Simulation summary

GeTe in F-43m
functional: PET-MAD-S 1.6 (machine-learned potential)
mean atomic volume: 37.9 Å³/atom
observed: GeTe (Fm-3m): volume 26.81 Å³/atom (diffraction)

tetragonal HfGeO<sub>4</sub> in P4/nbm, No. 125
functional: vdW-DF-cx
remark: doubtful: it includes the strain energy of another functional's geometry
formation energy from the elements: -2.78 eV per atom

cubic CaZrO<sub>3</sub> in Pm-3m, No. 221, optimized from a Cmmm geometry
functional: GW (G0W0@PBE)
calculated electronic band gap: 4.76 eV

Ag3Cu3Al2 in R-3m
functional: EAM (force field)
single-crystal elastic constant C11: 120.8 GPa
single-crystal elastic constant C12: 76.78 GPa
single-crystal elastic constant C13: 60.17 GPa
single-crystal elastic constant C33: 153.7 GPa
single-crystal elastic constant C44: 6.31 GPa

trigonal ordered Ga<sub>0.875</sub>Al<sub>0.125</sub>As in P3m1, No. 156
functional: PET-OMAD-S (machine-learned potential)
mean atomic volume: 22.7 Å³/atom

orthorhombic SnMgO<sub>2</sub> in Imma, No. 74, ε<sub>biax</sub> = +3% in the (001) plane
functional: rev-vdW-DF2
longest O–neighbour distance in the first coordination sphere: 2.262 angstrom
(001) out-of-plane strain: -3.674 %

tetragonal PbSnO<sub>3</sub> in P4mm, No. 99
functional: DFT-LDA
remark: doubtful: it includes the strain energy of another functional's geometry
formation energy from the elements: -1.69 eV per atom

orthorhombic Ce<sub>2</sub>SnS<sub>5</sub> in Pbam, No. 55, ε<sub>biax</sub> = -0.5% in the (100) plane
functional: DFT-LDA
remark: doubtful
D(E) averaged from about 0.4 eV below to about 0.4 eV above E<sub>F</sub>: 1.202 states/eV per atom
DOS spin polarization near E<sub>F</sub>: 62.57 %